Calculated properties

AlFe$_{2}$Mo in Fm$\bar{3}$m, cubic; PBE (remark: not the ground state); B$_{0}$: 225 GPa
HfMoS4 in P-6m2; PBE+D3(BJ); B$_{0}$: 53 GPa
Mg$_{2}$O$_{6}$SiSn in R3, rhombohedral; PBE; B$_{0}$: 155 GPa
rhodium metal; PBE; B$_{0}$: 258 GPa; vs experiment: bulk modulus = 276 GPa (fcc)
BaSrZr2O6 in Pmm2; PBEsol; B$_{0}$: 154 GPa
FeMnNi$_{6}$ in P4/mmm, tetragonal; SevenNet-l3i5 (machine-learned potential); B$_{0}$: 177 GPa
bcc chromium metal; PBEsol; B$_{0}$: 285 GPa; vs experiment: bulk modulus = 160 GPa (bcc)
ZnHgSeTe in R3m; Stillinger-Weber (force field); B$_{0}$: 55 GPa
TiMoN2 in P63/mmc; PBEsol; B$_{0}$: 332 GPa
Mg$_{3}$N$_{4}$Zn$_{3}$ in P2/m, monoclinic; PBE; B$_{0}$: 101 GPa
AlInO$_{3}$ in R32, rhombohedral; r2SCAN; B$_{0}$: 213 GPa
bcc tantalum metal; r2SCAN; B$_{0}$: 203 GPa; vs experiment: bulk modulus = 200 GPa